HSE06 predicts that tetragonal Bi₂SmO₄I (space group P4/mmm) (remark: 4f levels left out) has a calculated energy gap of 2.17 eV.
r2SCAN+rVV10 predicts that monoclinic Pd₅Br₂Cl₈ (space group C2/m) has a calculated energy gap of 0.79 eV.
r2SCAN+U gives Sr5Ni3O12 (space group P-1) a calculated energy gap of 0.62 eV.
r2SCAN gives orthorhombic NaGeO₂F (space group Pna2₁) a calculated energy gap of 2.71 eV.
HSE06 gives hexagonal BiCuEu (space group P6₃/mmc) a calculated energy gap of 0.00 eV. Experimentally, BiCuEu (P63/mmc) has a band gap of 0 eV (hexagonal ZrBeSi-type, metallic, no gap).
HSE06 gives rhombohedral RbSbTe₂ (space group R3̄m) a calculated energy gap of 1.14 eV.
HSE06 predicts that LiBi3O4I2 (space group Amm2) has a calculated energy gap of 2.75 eV.
r2SCANh gives monoclinic CdCa₂TeO₆ (space group P2₁/c) a calculated energy gap of 3.73 eV. In the lab, it shows a band gap of 3.9 eV (powder, diffuse reflectance).
HSE06 predicts that SrOsF8 (space group P-42m) has a calculated energy gap of 2.31 eV.
HSE06 gives tetragonal CaBaTe₂ (space group P4/nmm) a calculated energy gap of 2.11 eV.
GW (G0W0 from r2SCAN) predicts that La2SnS5 (space group Pbam) has a calculated energy gap of 0.71 eV.
r2SCAN gives MgZr2Tl (space group Fm-3m) a calculated energy gap of 0.00 eV.
r2SCAN+rVV10 gives monoclinic NpSe₃ (space group P2₁/m) a calculated energy gap of 0.00 eV.
HSE06 predicts that BaCaZr2O6 (space group Pmc21) has a calculated energy gap of 5.14 eV.
r2SCAN predicts that orthorhombic Al₄La₃ (space group Immm) has a calculated energy gap of 0.00 eV.
r2SCAN predicts that monoclinic V₂O₃ (space group C2/c) has a calculated energy gap of 0.00 eV. Experimentally, it has a band gap of 0.75 eV (monoclinic, antiferromagnetic insulator, single crystal, optical conductivity).
HSE06 predicts that half-Heusler RuVSb has a calculated energy gap of 1.17 eV.
r2SCAN+rVV10 predicts that AcOI (space group P4/nmm) has a calculated energy gap of 4.23 eV.
HSE06 predicts that cubic MnNiF₆ (space group Fm3̄m) has a calculated energy gap of 3.39 eV.
HSEsol predicts that hexagonal BaNaP (space group P6̄2m) has a calculated energy gap of 1.46 eV.
HSE06 predicts that rhombohedral BaCsF₃ (space group R3c) has a calculated energy gap of 7.64 eV.
r2SCAN+rVV10 gives orthorhombic MoTiTe₄ (space group Pmma) a calculated energy gap of 0.00 eV.
HSE06 predicts that orthorhombic NaAs₂F₇ (space group Pmmn) has a calculated energy gap of 6.23 eV.
HSE06 predicts that tetragonal HgIBr (space group P4₂mc) has a calculated energy gap of 2.08 eV. Experiment gives HgIBr (alloy, Cmc21) a band gap of 2.7 eV (approximate absorption edge from UV-vis diffuse reflectance).
PBE gives cubic InLi₃ (space group Fm3̄m) a calculated energy gap of 0.00 eV.
HSE06 gives monoclinic W₃TeSe₅ (space group C2/m) a calculated energy gap of 1.32 eV.
r2SCAN predicts that tetragonal Pt₂CoFe (space group P4/mmm) has a calculated energy gap of 0.00 eV.
r2SCAN predicts that tetragonal Sn₃Ba₅ (space group I4/mcm) has a calculated energy gap of 0.00 eV.
HSE06 gives monoclinic AcICl₃ (space group P2₁/m) a calculated energy gap of 2.20 eV.
HSE06 gives Li2ScInBr6 (space group P-3) a calculated energy gap of 3.45 eV.
r2SCAN gives cubic AlEuLiH₆ (space group F4̄3m) a calculated energy gap of 0.75 eV.
r2SCAN+U gives tetragonal NiZnLiF₆ (space group P4₂nm) a calculated energy gap of 0.68 eV.